Simulation summary

Calculations on orthorhombic CrO7SbY2 (space group Imma) with DFT (r2SCAN) yield a formation energy from the elements of -2.90 eV per atom.

Calculations on ScSi (space group Pnma) with DFT (r2SCAN) yield a formation energy from the elements of -0.86 eV per atom.

With DFT-PBEsol, we obtain for rhombohedral Au6Cs8Na (space group R-3) a formation energy from the elements of -0.14 eV per atom.

With r2SCANh, we obtain for rhombohedral ordered PbSe0.5S0.5 (space group R-3m) a formation energy from the elements of -0.67 eV per atom.

Calculations on orthorhombic CdIn5Mg2 (space group Pbam) with DFT (r2SCAN) yield a formation energy from the elements of -0.07 eV per atom.

With r2SCAN+U, we obtain for triclinic AsBiMnO5 (space group P-1) a formation energy from the elements of -1.69 eV per atom.

With r2SCAN+U, we obtain for triclinic BaFeO8S2 (space group P-1) a formation energy from the elements of -2.08 eV per atom.

With r2SCAN+rVV10, we obtain for monoclinic Cl6KTa (space group C2/c) a formation energy from the elements of -1.86 eV per atom.

Calculations on Li3YMg4 (space group Im-3m) with DFT (r2SCAN) yield a formation energy from the elements of 0.07 eV per atom.

With DFT (r2SCAN), we obtain for LiPN2 (space group I-42d) a formation energy from the elements of -0.94 eV per atom.

With DFT (r2SCAN), we obtain for 9R-BaMnO3 a formation energy from the elements of -2.62 eV per atom.

Calculations on 3R β-CCuNS with hybrid DFT (HSE06) yield a formation energy from the elements of 0.13 eV per atom.

Calculations on rhombohedral CuLaTe2 (space group R-3m) with DFT (r2SCAN) yield a formation energy from the elements of -0.97 eV per atom.

Calculations on Mg2ZnS3 (space group Cc) with hybrid DFT (HSE06) yield a formation energy from the elements of -1.36 eV per atom.

With DFT (r2SCAN), we obtain for monoclinic ordered Sc0.125Al0.875N (space group Cm) a formation energy from the elements of -1.61 eV per atom.

With DFT (r2SCAN), we obtain for body-centered tetragonal Sn (space group I4/mmm) a formation energy from the elements of 0.24 eV per atom. As measured, it has a formation enthalpy of -0.5 kcal/mol (II).

Calculations on rhombohedral Ni3O6W (space group R-3) with r2SCAN+U yield a formation energy from the elements of -1.53 eV per atom.

Calculations on TlPr3O6 (space group Ia-3) with DFT (r2SCAN) yield a formation energy from the elements of -2.81 eV per atom.

Calculations on orthorhombic AgGaO2 (space group Pna21) with r2SCAN+rVV10 yield a formation energy from the elements of -1.36 eV per atom.

Calculations on scheelite-type BaMoO4 (space group I41/a) with r2SCAN+U yield a formation energy from the elements of -2.67 eV per atom. Experiment gives it a formation enthalpy of -1548 kJ/mol.

With r2SCAN+D4, we obtain for α-GeTe (space group R3m) a formation energy from the elements of -0.04 eV per atom. As measured, it has a formation enthalpy of -7.8 kcal/mol, or -0.169 eV/atom (298 K).

Calculations on orthorhombic ordered HoGe0.25Si0.75 (space group Pmm2) with DFT (r2SCAN) yield a formation energy from the elements of -0.91 eV per atom.

With vdW-DF3-opt2, we obtain for trigonal Mg2O3Zn (space group P-3m1) a formation energy from the elements of -2.44 eV per atom.

Calculations on hexagonal Ag3O19Ta7 (space group P63/m) with r2SCAN+rVV10 yield a formation energy from the elements of -2.67 eV per atom.

Calculations on rhombohedral AlBiO3 (space group R3c) with r2SCAN+rVV10 yield a formation energy from the elements of -2.35 eV per atom.

With r2SCAN+rVV10, we obtain for CuNiS2 (space group Cmc21) a formation energy from the elements of -0.37 eV per atom.

With hybrid DFT (HSE06), we obtain for orthorhombic Ag2O3Si (space group P212121) a formation energy from the elements of -1.48 eV per atom.

Calculations on rhombohedral GaS (space group R-3m) with r2SCAN+rVV10 yield a formation energy from the elements of -0.77 eV per atom. In experiments on GaS (P63/mmc), the formation enthalpy is -210 kJ/mol (298 K, thermochemical tables).

With DFT (r2SCAN), we obtain for tetragonal O4PdS (space group P42/m) a formation energy from the elements of -1.07 eV per atom.

Calculations on tetragonal Mo2Ta5W5 (space group P4/mmm) with DFT (r2SCAN) yield a formation energy from the elements of -0.15 eV per atom.

Calculations on tetragonal BeMgTe2 (space group I-42d) with r2SCANh yield a formation energy from the elements of -0.77 eV per atom.

With HSE06+D3, we obtain for trigonal Pb2SSb2Te4 (space group P-3m1) a formation energy from the elements of -0.29 eV per atom.